DFT results

GGA-PBEsol run on Ti2SiGe3 (C222), +2% biaxial strain in the (001) plane, other dimensions held finished: mean distance to the nearest neighbour = 2.590 Å, shortest distance from Ge to its first shell of neighbours = 2.580 Å, longest distance from Ge to its first shell of neighbours = 3.336 Å
PET-OMat-S (machine-learned potential) run on Ga3Al3N5As (#8), biaxial ε∥ = -2%, (010) plane finished: volume = 12.5 Å³/atom
GGA-PBE run on WP (#194) finished: volume = 18.0 Å³/atom; vs experiment: WP (Pnma): volume 14.39 Å³/atom (diffraction)
PET-MAD-S 1.6 (machine-learned potential) run on IrCu (#187), -0.75% [1-100] uniaxial strain finished: volume = 13.2 Å³/atom
GGA-PBEsol run on Pb4S2SeTe, ultrathin sheet finished: computed smallest direct gap = 1.101 eV
HSE06@PBE run on Al2InGaO6 (#146) finished: computed smallest direct gap = 4.507 eV
GGA-PBE run on TaAsCl (#187), P-6m2 ordering, 0% unlike pairs (remark: doubtful: it includes the strain energy of another functional's geometry) finished: energy of formation = -0.48 eV/atom
GGA-PBEsol run on Ag2InGaO4 (#10) finished: volume = 13.2 Å³/atom
vdW-DF2 run on CaMn2Pb2 (#139) (remark: not the ground state) finished: density of states within about 0.2 eV of the Fermi level = 0.823 states/eV per atom, spin polarisation near the Fermi level = -36.60 %, largest spin moment on one atom = 3.857 μB
PW91 run on Tl3SbTe3 (#160) finished: mean electron mass = 0.19 m_e
GGA-PBE run on Ni3Pd (#225), at 4 gigapascals finished: density of states within about 0.2 eV of the Fermi level = 1.516 states/eV per atom, spin polarisation near the Fermi level = -64.06 %, largest spin moment on one atom = 0.651 μB
rev-vdW-DF2 run on TaMoTe4 (P-6m2) finished: lattice constant a = 3.606 Å, lattice constant c = 13.89 Å, density = 8.357 g/cm³, mean distance to the nearest neighbour = 2.768 Å
GGA-PBE run on CrCl3, ultrathin sheet finished: ionization energy = 6.68 eV
PET-OMAD-S (machine-learned potential) run on w-BN (P63mc) finished: lowest optical phonon at the zone centre (negative if imaginary) = 447.5 cm⁻¹
r²SCAN+D3(BJ) run on W2Mo2S3Te5 (#6), -1.5% [100] uniaxial strain finished: longest distance from W to its first shell of neighbours = 2.719 Å, mean transverse strain = 0.312 %
PBE+D3(BJ) run on In2Ga2Se3Te (#160) finished: energy of formation = -0.41 eV/atom
EAM (force field) run on CoPtCu (#156) finished: lowest optical phonon at the zone centre (negative if imaginary) = 75.39 cm⁻¹
GW (G0W0@PBE) run on TiO2 (#137) finished: computed smallest direct gap = 3.919 eV; vs experiment: TiO2 (anatase, I41/amd): smallest direct gap 3.98 eV (experiment quoted from earlier work)
GGA-PBEsol run on LiMg2Mn3O8 (R3m), -2.4% biaxial strain in the (0001) plane finished: lattice constant a = 5.590 Å, lattice constant c = 14.75 Å, density = 4.347 g/cm³, mean distance to the nearest neighbour = 1.901 Å, shortest distance from Mn to its first shell of neighbours = 1.880 Å, longest distance from Mn to its first shell of neighbours = 1.939 Å
HSEsol run on Mn2HgTe3 (#119), opposite spins on successive (110) layers finished: largest spin moment on one atom = 4.383 μB
GGA-PBE run on LuFeC4 (I4/mmm) finished: volume = 8.9 Å³/atom
GGA-PBEsol run on AgCu2Sn (#31) finished: longest distance from Cu to its first shell of neighbours = 3.065 Å
PET-MAD-S 1.6 (machine-learned potential) run on Ru3Mo5 (#12) finished: energy of formation = 0.12 eV/atom
GGA-PBEsol run on MnFePtCo (#99), biaxial ε∥ = +1.2%, (100) plane (remark: doubtful) finished: lattice constant c = 6.649 Å, density = 12.04 g/cm³, mean distance to the nearest neighbour = 2.493 Å, shortest distance from Co to its first shell of neighbours = 2.410 Å, longest distance from Co to its first shell of neighbours = 2.782 Å, strain normal to the (100) plane = -1.067 %